Computed values

| formula | symmetry | theory | pressure dependence ∂νi/∂P of the highest-frequency vibration [cm-1/GPa] | mode Grüneisen parameter γ of the highest optical phonon | lowest mode Grüneisen constant from 50 cm-1 upwards | bulk modulus of elasticity [GPa] | lab value |
|---|---|---|---|---|---|---|---|
| magnesioferrite (MgFe2O4) | - | r2SCAN+U | 4.8 | 1.27 | 0.0 | 174 | bulk modulus 182 GPa (inverse spinel, powder) |
| Y3MnAu5 | R-3 | DFT-r2SCAN | 3.8 | 1.97 | 1.1 | 99 | - |
| Ruddlesden–Popper Sr4Cr3O10 | - | r2SCAN+U | 4.0 | 1.01 | 0.68 | 158 | - |
| Hf5Si3 | P63/mcm | DFT-r2SCAN | 3.8 | 1.47 | 0.3 | 147 | - |
| cubic perovskite AgZnF3 | - | DFT-r2SCAN | 11.5 | 2.36 | -1.5 | 99 | - |
| CdSiAsP | I212121 | DFT-r2SCAN | 9.3 | 1.52 | -1.6 | 75 | - |
| ordered ZnTe0.125Se0.875 | F-43m | DFT-r2SCAN | 6.5 | 1.91 | -1.4 | 63 | - |
| Ag2CdSiSe4 | I-42m | r2SCAN+rVV10 | 7.5 | 1.05 | -0.3 | 58 | - |
| HfFe2Si2 | Pbcm | DFT-r2SCAN | 4.1 | 1.40 | 0.94 | 171 | - |
| Ca3Ni7B2 | R-3m | DFT-r2SCAN | 5.9 | 1.09 | 0.38 | 114 | - |
| ordered Mg0.75Hg0.25O | Cmmm | DFT-r2SCAN | 5.0 | 1.33 | 1.12 | 154 | - |
| Hg3SeS2 | Cc | r2SCAN+rVV10 | 7.9 | 1.67 | 1.1 | 59 | - |
| η-Ta2N3 | - | DFT-r2SCAN | 3.1 | 1.36 | 1.2 | 347 | bulk modulus 319 GPa (powder, experimental bulk modulus from cited work) |
| Gd3YO6 | R-3 | DFT-r2SCAN | 5.1 | 1.20 | -0.8 | 142 | - |
| cubic Ni3B7O13I boracite | - | r2SCAN+U | 4.8 | 0.66 | 0.0 | 172 | - |
| K2C2O4 | Pbam | DFT-r2SCAN | 7.0 | 0.15 | -0.3 | 35 | - |
| NiPdSi2 | P21/m | DFT-r2SCAN | 3.3 | 1.42 | 1.33 | 172 | - |
| Ba5(BO3)3(CN) | C2221 | DFT-r2SCAN | 0.9 | 0.03 | -0.06 | 66 | - |
| Sn2OF5 | C2/m | DFT-r2SCAN | 9.4 | 0.70 | -1.4 | 55 | - |
| monoclinic As2Se3 | P21/c | r2SCAN+rVV10 | -0.8 | -0.05 | -0.29 | 16 | As2Se3 (amorphous): bulk modulus 14 GPa |
| γ′-Cu3Al | - | DFT-r2SCAN | 4.0 | 1.94 | 1.5 | 152 | - |
| NbRhSb | F-43m | DFT-r2SCAN | 2.8 | 2.21 | 2.01 | 163 | - |
| AgZnGaSe3 | Cm | r2SCAN+rVV10 | 5.6 | 1.28 | -1.1 | 63 | - |
| BiIn3S6 | P21/m | r2SCAN+rVV10 | 7.3 | 0.66 | -0.5 | 32 | - |